When chromium hafnium oxide (CrHfO5) (C2) is calculated with r2SCAN+rVV10, the E_f is -2.59 eV/atom.
We ran DFT-HSE06 on CdIn2GeAs4 (I-42m) and found that its calculated direct band gap is 0.47 eV.
We ran HSE06+D3 on wurtzite CdTe (P6_3mc) and found that its volume per atom is 33.5 Å3/atom. In the lab, CdTe (F-43m) shows a volume of 34.01 Å³/atom (diffraction).
We ran r2SCAN+rVV10 on zirconium platinum antimonide (Zr2PtSb4) (C2/m) and found that its volume per atom is 23.3 Å3/atom.
When full-Heusler Co2MnAl is calculated with DFT-r2SCAN, the shear modulus of elasticity is 118 GPa and the Young's modulus (Y) is 295 GPa.
We ran r2SCAN+rVV10 on YBiIn2O6 (P21/m) and found that its E_f is -2.24 eV/atom.
When NbO2F (P42/m) is calculated with DFT-r2SCAN, the magnetic moment is 0.00 μ_B/atom.
When Na5Cd2InZr2O10 (C2) is calculated with DFT-HSE06, the volume per atom is 12.7 Å3/atom.
When MoSbO4 (P-421m) is calculated with r2SCAN+U, the shear modulus of elasticity is 91 GPa and the Young's modulus (Y) is 238 GPa.
When Ba4CuInBi4 intermetallic (Amm2) is calculated with DFT-r2SCAN, the volume per atom is 39.1 Å3/atom.
When a (3 1 2)-oriented surface of iron cobalt carbide (Fe4Co4C) (I4/mmm) is calculated with DFT-r2SCAN, the electron work function is 4.35 eV.
When zinc tin antimonide (ZnSn2Sb2) (R-3m) is calculated with r2SCAN+rVV10, the volume per atom is 32.0 Å3/atom.
When Cu2IrO5 (P21/c) is calculated with DFT-r2SCAN (remark: the magnetic order is undecided), the maximum atomic magnetic moment μ_max is 0.79 μ_B, the saturation magnetization is 0.00 T, the abs((N_↑ − N_↓)/(N_↑ + N_↓)) at EF is 0.00 % and the FM stabilisation energy against the most favourable competing order is -34 meV per magnetic atom.
When Hf2N2Se (Immm) is calculated with QSGW, the lowest direct quasiparticle bandgap at the QSGW level is 3.84 eV.
When a (0 0 1)-oriented surface of MnPt2 intermetallic (P4/mmm) is calculated with DFT-r2SCAN, the surface energy is 1.89 J m-2.
When Ni2SiO4 (Fd-3m) is calculated with r2SCAN+U, the maximum atomic magnetic moment μ_max is 1.70 μ_B, the saturation magnetization is 0.00 T and the FM stabilisation energy against the most favourable competing order is -2.1 meV per magnetic atom. Experimentally, Ni2SiO4 (Pnma) has an ordered moment of 2.08 μB (for Ni, 2 K, neutron powder diffraction).